First-principles data

## Be3STe3Zn (Ima2)
DFT-LDA results
remark: doubtful: it includes the strain energy of another functional's geometry
energy relative to the R3m order: 3.545 meV/atom

## K2SnAs2 (Ibam), +1.6% uniaxial strain along [010]
HSE results
lattice constant a: 7.236 Å
lattice constant b: 13.69 Å
lattice constant c: 6.949 Å
density: 3.346 g/cm³
mean distance to the nearest neighbour: 2.947 Å
shortest distance from K to its first shell of neighbours: 3.421 Å

## Co3NbRuTa (R3m)
GGA-PBEsol results
net magnetic moment: 0.08 μB/atom

## Nb3Ta4 (P6/mmm)
PET-MAD-S 1.6 (machine-learned potential) results
remark: without LO-TO splitting
highest zone-center phonon frequency: 304 cm-1

## TiRuO3 (R-3m)
r²SCAN results
formation energy: -1.05 eV/atom

## K4Cu2AsSb (Amm2), -2% uniaxial strain along [100]
HSE results
mean electron effective mass: 0.30 m_e

## Bi (Im-3m)
SCAN results
volume: 30.3 Å³/atom
experiment: Bi (R-3m): volume 34.99 Å³/atom (4 K, diffraction)

## Pb2CrWO6 (Fm-3m), +1.6% uniaxial strain along [110]
GGA-PBEsol results
net magnetic moment: 0.20 μB/atom

## CuInPdTa (F-43m)
LDA (VWN) results
density of states within about 0.2 eV of the Fermi level: 0.500 states/eV per atom
mean Fermi velocity: 4.348 10⁵ m/s

## HgZn2Cd2STe4 (P1), P1 order with 50% unlike pairs
LC-ωPBE results
calculated band gap: 5.90 eV

## cubic spinel germanium nitride
GGA-PBEsol results
remark: doubtful
hole mass (harmonic mean over directions): 0.931 m_e

## MnCo4Ga3 (Pmmm), +1.6% biaxial strain in the (100) plane
GGA-PBEsol results
remark: doubtful
energy relative to the unstrained cell: 3.505 meV/atom

## Nb8Al (I4/mmm), on the lattice of Nb8In
r²SCAN results
bulk modulus: 146 GPa

## silver copper sulfide (Cmcm), (001) biaxial strain, ε∥ = -3%, ε⊥ = 0
SevenNet-0 (machine-learned potential) results
energy relative to the unstrained cell: 17.96 meV/atom
mean in-plane stress, positive in tension: -5.442 GPa

## CaCu3PdZn2 (Fmm2), +1.6% biaxial strain in the (001) plane
SCAN+rVV10 results
density of states within about 0.2 eV of the Fermi level: 0.347 states/eV per atom

## GaIn5P3Sb3 (Pmm2)
r²SCAN results
volume: 29.2 Å³/atom

## Hg4Se2SnTe3 (R3m)
DFT-LDA results
remark: doubtful: it includes the strain energy of another functional's geometry
formation energy: -0.19 eV/atom

## β-Ga2O3 (C2/m)
MACE-MPA-0 (machine-learned potential) results
energy relative to the R-3c structure: -28.20 meV/atom

## Fe6Ge4Si2Ti (P6/mmm)
HSE results
remark: doubtful: this method may have relaxed the cell to another structure than the given one
density of states within about 0.4 eV of the Fermi level: 0.284 states/eV per atom
largest spin moment on one atom: 2.877 μB

## MnMoTa2 (Fm-3m)
RPA@r2SCAN results
formation energy: -0.20 eV/atom

## phase III sodium sulfate
GGA-PBEsol results
formation energy: -1.91 eV/atom
experiment: formation enthalpy -330.9 kcal/mol (III, 298 K)

## Al4CoO8Zn (F-43m)
r²SCAN results
hole mass (harmonic mean over directions): 4.262 m_e
largest spin moment on one atom: 2.530 μB

## Ta3NbMo2 (I4/mmm), I4/mmm order with 56% unlike pairs
rSCAN results
remark: doubtful: it includes the strain energy of another functional's geometry
formation energy: -0.12 eV/atom

## CuAu-type copper indium sulfide
PET-OMat-S (machine-learned potential) results
elastic constant C44: 34.89 GPa
Poisson's ratio (Hill average): 0.328
longitudinal speed of sound in a polycrystal: 4.625 km/s
transverse speed of sound in a polycrystal: 2.340 km/s
elastic Debye temperature: 279.8 K
experiment: CuInS2 (I-42d): Debye temperature 264 K (bulk)